Calculated properties

compound, symmetry, system, theory, computed minimum direct energy gap [eV], experiment
wurtzite ZnTe, P63mc, -, PBE0@PBE, 2.916, "ZnTe (P63mc): band gap 2.3 eV (nanostructure, micro-photoluminescence of single nanowires at room temperature)"
In2AlP2Sb, "Imm2, no. 44", "-3% biaxial strain in the (001) plane, other dimensions held", PBE0, 1.960, -
ordered Ga0.5In0.5P, "P3m1, no. 156", -, GW (G0W0 from PBE), 1.478, "Ga0.5In0.5P (alloy, F-43m): band gap 1.85 eV (direct)"
trilithium bismuthide, "P6_3/mmc, no. 194", -, HSE06@PBE, 1.451, -
HfZrS3Se, P3m1, -, rev-vdW-DF2, 1.022, -
MgCdPbGeO6, R3, -, HSE06@PBE, 1.942, -
KLaHf2O6, "Amm2, no. 38", -, PBE, 3.833, -
Ba3AsPO8, "R3m, no. 160", +4.5% uniaxial strain along [0001], HSE06@PBE, 6.398, -
titanium orthosilicate, "Cmmm, no. 65", "+4.5% uniaxial strain along [001], other dimensions held", GW (G0W0 from PBE), 2.760, -
CuAu-I ordered In0.5Ga0.5As, "P-4m2, no. 115", -, HSE06, 0.713, "In0.5Ga0.5As (alloy, F-43m): band gap 0.75 eV"
RhNbO4, "I4_1md, no. 109", -, HSE06@PBE, 2.570, -
lanthanum dititanate, "Fd-3m, no. 227", on the lattice of La2Zr2O7, HSE06, 4.030, unstrained La2Ti2O7 (P21): optical gap 4.0 eV
ScAlN2, P-3m1, -, LDA, 1.273, -
BiSb3Se6, -, "free-standing 2D crystal, +1.5% biaxial strain in its plane", PBEsol, 0.827, -
Si2GeO6, "C222, no. 21", -, HSE06, 6.609, -
ordered GaP0.4As0.6, "R3m, no. 160", +2.25% uniaxial strain along [11-20], r²SCAN, 1.156, "unstrained GaP0.4As0.6 (alloy, F-43m): band gap 1.91 eV (300 K)"
Mg2CrMoO8, Amm2, -, HSEsol, 3.848, -
PIN, "P4/mmm, no. 123", -, r²SCAN, 2.039, -
titania, "P4_2/nmc, no. 137", at 4 GPa, LAK, 3.060, "TiO2 (anatase, I41/amd) at ambient pressure: smallest direct gap 3.5 eV"
Ti2S3Se, -, "sheet, +2% uniaxial strain along a shortest lattice vector", GFN1-xTB (tight binding), 0.586, -
Ga2AlP3, "P3m1, no. 156", -1.2% biaxial strain in the (0001) plane, PBE0@PBE, 3.530, -
ordered In0.5Ga1.5O3, "Cm, no. 8", -, PBEsol, 1.787, "In0.5Ga1.5O3 (alloy, monoclinic beta-Ga2O3 type (dominant), C2/m): band gap 4.55 eV (film)"
Sr2TiSnO6, "Fm-3m, no. 225", "+3% uniaxial strain along [110], other dimensions held", PBE, 2.990, -
10H-zinc(II) sulfide, -, +1.2% uniaxial strain along [0001], r²SCAN, 2.516, "unstrained ZnS (β, F-43m): band gap 3.6 eV (0 K)"